Task: estimate the r2SCAN result for cubic NaIrO<sub>3</sub> (space group Pm-3m).
Answer: root-mean-square band velocity at E<sub>F</sub> 4.76 10⁵ m/s

Q: What does r2SCAN give for CdIn3 (space group Pm-3m)?
A: The theoretical density is 7.53 g cm⁻³, the atomisation energy per atom is 2.04 eV per atom and the N(E<sub>F</sub>) is 0.36 per eV per atom.

When Rb2PdC2 (P-3m1) is measured, the smallest direct gap is 2.77 eV (powder, diffuse reflectance).
Task: estimate the HSE06 result for Rb2PdC2 (space group P-31m).
Answer: calculated direct band gap 2.67 eV

Task: estimate the r2SCAN+rVV10 result for AuS (space group C2/m).
Answer: net magnetic moment μ 0.00 μB per atom

Task: estimate the rev-vdW-DF2 result for rhombohedral CaPdBr<sub>6</sub> (space group R-3).
Answer: calculated direct band gap 0.74 eV

Task: estimate the r2SCAN+rVV10 result for ZrGeTe3Se (space group Cmc21).
Answer: net magnetic moment μ 0.00 μB per atom

Q: What does r2SCAN+rVV10 give for orthorhombic calcium chlorite (Ca(ClO<sub>2</sub>)<sub>2</sub>) (space group Ccce)?
A: The net magnetic moment μ is 0.00 μB per atom.

Task: estimate the HSE06 result for Cs2PbCl6 (space group P-3m1).
Answer: calculated E<sub>gap</sub> 2.49 eV

Task: estimate the r2SCAN+rVV10 result for monoclinic KBiO<sub>2</sub> (space group C2/c).
Answer: net magnetic moment μ 0.00 μB per atom

When Cs2Zn(N3)4 (Pca21) is measured, the volume is 18.53 Å³/atom (diffraction).
Q: What does r2SCAN give for orthorhombic Cs<sub>2</sub>Zn(N<sub>3</sub>)<sub>4</sub> (space group Pca2<sub>1</sub>)?
A: The cell volume per atom is 18.4 Å^3/atom.

Q: What does r2SCAN give for rhombohedral GaAl<sub>6</sub> (space group R-3m)?
A: The E<sub>form</sub> is 0.04 eV per atom.

Q: What does r2SCAN+rVV10 give for tetragonal LaTeCl (space group P4/nmm)?
A: The electron density-of-states effective mass is 0.47 m_0, the effective electron mass m<sub>n</sub>* in the direction of lowest mass is 0.35 m_0, the maximum directional electron effective mass is 0.87 m_0, the splitting between the lowest and next conduction bands at the conduction band minimum is 1.16 eV, the m*<sub>DOS</sub>,h is 1.18 m_0 and the hole effective mass in the lightest direction is 0.63 m_0.